Calculated properties

Calculations on HfZr2SiO8 (Amm2) with LAK yield a calculated smallest direct gap of 4.333 eV.
With PBEsol, we obtain for SnAu3 (I4/mmm) a lowest optical phonon at the zone centre (negative if imaginary) of 64.22 cm⁻¹.
Calculations on GeSi3 (C2/m) (2 GPa) with Tersoff (force field) yield a volume of 20.2 Å³ per atom.
With PET-OMAD-S (machine-learned potential), we obtain for ScGa5N6 (Cm) a bulk modulus of 171 GPa.
Calculations on MgCd2ZnTe4 (Cm) (uniaxially strained by +1% along [001]) with HSE06@PBE yield a calculated band gap of 1.70 eV.
With PBEsol, we obtain for HfTi4N5 (I4/m) (remark: doubtful: it includes the strain energy of another functional's geometry) an energy of formation of -2.00 eV per atom.
With HSE06@PBE, we obtain for 6H-CdI2 (P-3m1) a calculated band gap of 2.98 eV. In the lab, CdI2 (phase not stated) shows a band gap of 3.5 eV.
Calculations on mercury(II) sulfate (F-43m) with revPBE yield a calculated band gap of 1.43 eV. In experiments on HgSO4 (Pmn21), the band gap is 4.13 eV (298 K, UV-Vis-NIR transmittance).
Calculations on Pb2SnTiO6 (P4mm) (biaxial ε∥ = -1%, (001) plane) with revPBE yield a calculated smallest direct gap of 2.198 eV.
Calculations on InAl3O6 (R-3) (R-3 ordering, 50% unlike pairs) with LDA yield a mean electron mass of 0.35 electron masses.
Calculations on SnGe5N8 (Pm) (biaxial ε∥ = -1.2%, (001) plane) with PBEsol yield a lattice constant a of 8.004 Å, a lattice constant b of 3.099 Å, a lattice constant c of 8.219 Å, a density of 5.508 g/cm³, a mean distance to the nearest neighbour of 1.844 Å and a shortest distance from N to its first shell of neighbours of 1.807 Å.
With SevenNet-0 (machine-learned potential), we obtain for SnGeSi6 (R3m) (biaxial ε∥ = +2.4%, (0001) plane) (remark: without LO-TO splitting) a top optical phonon of 401 cm⁻¹.
With PBE+D2, we obtain for face-centered cubic elemental tin a volume of 29.5 Å³ per atom. Experiment gives Sn (I41/amd) a volume of 27.06 Å³/atom (298 K, diffraction).
With r²SCAN+rVV10, we obtain for YScInN3 (Imm2) (+3.6% shear strain between [001] and [100]) an energy relative to the unstrained cell of 4.087 meV/atom and a shear stress of 2.803 GPa.
Calculations on orthorhombic perovskite barium titanium oxide with LDA yield an energy relative to the R3m structure of 0.16 meV/atom.
With PBE, we obtain for ZnHgSeTe (Pmm2) (+4.5% biaxial strain in (001), no Poisson relaxation) a calculated band gap of 0.00 eV.